DFT results

phonons alone in r2SCAN, at 300 K run on trigonal CoCuAl3 in P-3m1 finished: conduction-electron mean free path at 300 K calculated with r2SCAN plus any correction for spin-orbit interaction = 22.9 nm, resistivity due to electron-phonon scattering at 300 K = 7.87 μΩ·cm
r2SCAN run on tetragonal ordered Mg0.5Zn0.5BeTe2 in I-4 finished: enthalpy of formation = -0.61 eV/atom
r2SCAN+rVV10 run on trigonal CaPtTe2Cl2 in P-3m1 finished: mean atomic volume = 28.0 Å³/atom
r2SCAN run on rhombohedral Li5Ti8O16 in R-3m (remark: the magnetic order is undecided) finished: maximum on-site magnetic moment = 0.22 μ_B, magnetisation μ_0M = 0.09 T, magnitude of the spin polarisation of the Fermi-level density of states = 12 %, energy gain of the FM state over the most stable alternative spin configuration = 0.0 meV per magnetic atom
r2SCAN run on AcGaN2 in P3121 finished: mean atomic volume = 16.2 Å³/atom
r2SCAN+rVV10 run on orthorhombic Cs2Te in Pnma finished: enthalpy of formation = -1.26 eV/atom [measured: formation enthalpy = -363 kJ/mol (at 298.15 K, by solution calorimetry)]
r2SCAN+D4 run on Zr4N4SeBr2 in R-3m finished: calculated band-gap energy = 1.10 eV
HSE06 run on cubic (SF3)(BF4) in P2_13 finished: calculated minimum vertical gap between the valence and conduction bands = 7.73 eV
r2SCAN+rVV10 run on orthorhombic Si3Se2S4 in Fdd2 finished: mean atomic volume = 24.7 Å³/atom
r2SCAN+rVV10 run on orthorhombic Na3W2O7 in Cmc2_1 finished: ρ_calc = 6.37 g/cm3, energy relative to competing phases = 37 meV/atom, cohesive energy of the solid = 5.65 eV/atom, density of states at the Fermi level = 0.23 per eV per atom
r2SCAN, Reuss's bound at 300 K run on tetragonal SrN2 in I4/mmm finished: B_R (300 K, r2SCAN) = 65.9 GPa [measured: bulk modulus = 78 GPa (298 K, synchrotron powder XRD in a diamond-anvil cell)]
r2SCAN run on Ti3Sb4O12 in I-43d finished: ρ_calc = 4.28 g/cm3, energy relative to competing phases = 35 meV/atom, cohesive energy of the solid = 5.35 eV/atom
r2SCAN run on orthorhombic ordered Ga0.5Al1.5O3 in Pna2_1 finished: a-axis lattice thermal conductivity at 300 K (r2SCAN, phonon BTE) = 7.61 W m-1 K-1, r2SCAN lattice thermal conductivity κ_L in the b direction at 300 K from the phonon Boltzmann equation = 6.06 W m-1 K-1, c-axis phonon thermal conductivity κ_ph at T = 300 K (Boltzmann transport equation, r²SCAN meta-GGA) = 6.10 W m-1 K-1, MFP below which phonons contribute 50% of κ_lat at 300 K (r²SCAN, BTE) = 37.7 nm, average LTC at 300 K excluding isotope scattering, from r2SCAN Boltzmann transport calculations = 6.64 W m-1 K-1, Γ_4ph/Γ_total of heat-carrying phonons at 300 K (r2SCAN, BTE) = 13.5 %
r2SCAN+rVV10 run on tetragonal Cs2PbCl2F2 in I4/mmm finished: mean atomic volume = 28.9 Å³/atom
PBEsol run on tetragonal BiSF in P4/nmm finished: ρ_calc = 8.18 g/cm3, energy relative to competing phases = 9 meV/atom
r2SCAN run on tetragonal CsZn2As2 in I4/mmm, spin-orbit: if heavy finished: 300 K resistivity of 8-nm-wide square nanowires from r2SCAN, corrected for spin-orbit interaction where applicable = 33.5 μΩ·cm